Compound & Symmetry & System & Theory & Remark & Result & expt. \\
\hline
PtNi3Si4 & P21 & +4.5% uniaxial strain along [001] & PBE & doubtful & strain energy 8.491 meV per atom & - \\
zinc-blende SiGe & - & - & r2SCAN & - & bulk modulus B 87 GPa & - \\
RhCo2 intermetallic & P-3m1, No. 164 & - & r2SCAN & - & lowest zone-centre optic mode frequency (negative when imaginary) 103.7 cm⁻¹ & - \\
RhPtCu6 & P-6m2 & - & PBEsol & - & ΔEf -0.02 eV atom⁻¹ & - \\
AlGaMgO4 (aluminum gallium magnesium oxide) & R3m, No. 160 & biaxial ε∥ = +1.2%, (11-20) plane & PBEsol & - & mean atomic volume 10.5 Å3/atom & - \\
LiInTe2 (lithium indium telluride) & P3m1, No. 156 & - & PBEsol & - & mean atomic volume 32.0 Å3/atom & - \\
AlBNP & P-6m2, No. 187 & uniaxial [11-20] strain of -4.5%, laterally clamped & PET-MAD-S 1.6+D3(BJ) (machine-learned potential) & - & strain energy 44.59 meV per atom; uniaxial stress σ (positive in tension) -23.10 GPa & - \\
ScGe2SbSe5 & P3m1, No. 156 & uniaxial [1-100] strain of -3% & LDA & - & mean atomic volume 22.7 Å3/atom & - \\
MnCr2O4 (manganese chromium oxide) & I41md, No. 109 & biaxial ε∥ = +1.5%, (100) plane & PBEsol & - & c-axis length 8.311 Å; mass density 5.043 g/cm^3; mean nearest-neighbor separation 1.989 Å; distance from chromium to the closest atom in its first coordination shell 1.981 Å; longest Cr–neighbour distance in the first coordination sphere 2.007 Å; perpendicular strain ε⊥ along the (100) normal -1.507 % & unstrained MnCr2O4 (phase not stated): density = 4.97 g/cm³ (293 K, cubic) \\
BeBrCl & Ima2, No. 46 & uniaxial [001] strain of +2% & r²SCAN+D3(BJ) & doubtful & harmonic mean of the directional hole effective masses 3.282 m_0 & - \\
RbLaTiO4 (rubidium lanthanum titanium oxide) & I4mm, No. 107 & - & PBEsol & doubtful & harmonic mean of the directional hole effective masses 1.080 m_0 & - \\
ReSTe & P-6m2 & - & rev-vdW-DF2 & - & a 3.350 Å; c-axis length 13.01 Å; mass density 9.080 g/cm^3; mean nearest-neighbor separation 2.565 Å & - \\
LiOH & P4/nmm, No. 129 & - & PBE+D3(BJ) & without LO-TO splitting & ω_max(Γ) 3781 cm⁻¹ & highest zone-centre phonon = 3678 cm⁻¹ (powder, infrared absorption) \\
TeSMoO9 & Amm2, No. 38 & - & PBE & doubtful: the gap is so narrow that the bands may be inverted & CBM effective mass 0.88 m_0 & - \\
zinc-blende GaP & - & - & PBEsol & - & mean atomic volume 20.6 Å3/atom & volume = 20.24 Å³/atom (diffraction) \\
Pb2SnHfO6 (lead tin hafnium oxide) & P4/mmm, No. 123 & - & LDA & - & CBM effective mass 0.27 m_0 & - \\
CdGeI4 & Pm, No. 6 & - & PBE+D3(BJ) & - & mean atomic volume 35.4 Å3/atom & - \\
cubic perovskite CaHfO3 & Pm-3m & - & PBEsol & - & calculated energy band gap 3.63 eV & - \\
CsMoH3 & Pm-3m & - & PBE & - & largest on-site spin moment 2.672 Bohr magnetons & - \\
SrZrSe3 (strontium zirconium selenide) & P63/mmc, No. 194 & - & PBEsol & - & ΔEf -1.49 eV atom⁻¹ & - \\
SnGeO4 & I-4 & on the lattice of SnSiO4 & r2SCAN & - & CBM effective mass 0.48 m_0 & - \\
Ta2N & P-31m & - & PBEsol & - & mean atomic volume 13.1 Å3/atom & - \\
Hf2SSe3 & P3m1, No. 156 & biaxial ε∥ = -1%, (0001) plane & r²SCAN+rVV10 & - & strain energy 2.595 meV per atom; average in-plane stress (tensile positive) -1.638 GPa & - \\
half-Heusler NbCoSn & - & biaxial ε∥ = +1.5%, (001) plane & GW (G0W0 from PBE) & - & calculated energy band gap 0.85 eV & - \\